Ge2TeCl2 [P-3m1] by the Wannier-Mott model (on r2SCAN's masses and permittivity) → radius of the exciton by the Wannier-Mott model 16.7 Å, binding energy of the exciton by the Wannier-Mott model 0.046 eV
Sc2CBr2 [P-3m1] by HSE06+D3 → magnetic moment 0.0 μB per atom
SnCdS3 [R-3] by DFT-HSE06 → calculated band gap 1.4 eV
MgAgAs-type SnAuLu by DFT-r2SCAN → density 11.32 g/cm³, energy above competing phases -163 meV/atom, cohesive energy 4.55 eV/atom
Rb2Ge2Se5 [Cmcm] by r2SCAN+rVV10 → volume 34 Å³ per atom
ReB2-type osmium diboride by DFT-PBEsol → logarithmic mean energy of the phonons that couple 22.4 meV, London penetration depth without defects 64 nm, coherence length without defects 71 nm, spread of the superconducting gap over the Fermi surface 88 %, product of λ and the phonons' mean square energy 927 meV²
UO3 [Pm-3m] by DFT-HSE06 → calculated band gap 3.2 eV; vs experimental value: band gap = 2.17 eV (experimental value quoted from Idriss)
Pt2Li2H3 [Cmmm] by DFT-r2SCAN → formation energy -0.5 eV per atom
SrCsAs [P4/nmm], element: Sr by r2SCAN, harmonic → root-mean-square displacement of Sr along one axis at 298 K by r2SCAN 0.131 Å
ordered Ta0.5Nb0.5Se3 [P21/m] by r2SCAN+rVV10 → highest plasma frequency 1.75 eV, ratio of the highest to the middle plasma frequency 2.0
Tl3SO4F [P-43m] by r2SCAN+rVV10 → density 7.14 g/cm³, energy above competing phases 43 meV/atom, cohesive energy 3.96 eV/atom
AgBr8 [C2/m] by vdW-DF3-opt2 → volume 30 Å³ per atom
Al2RhOs [Fm-3m] by DFT-PBEsol → phonon-limited resistivity at 300 K 3 μΩ cm
AuKPo [I41md] by r2SCAN+rVV10 → density 7.49 g/cm³, energy above competing phases 51 meV/atom, cohesive energy 2.93 eV/atom, states at Fermi level 0.03 per eV per atom
Sc4Pt3 [P4/mmm] by DFT-PBEsol → magnetic moment 0.0 μB per atom
Cu3TeI [Pmm2] by r2SCAN+rVV10 → volume 23 Å³ per atom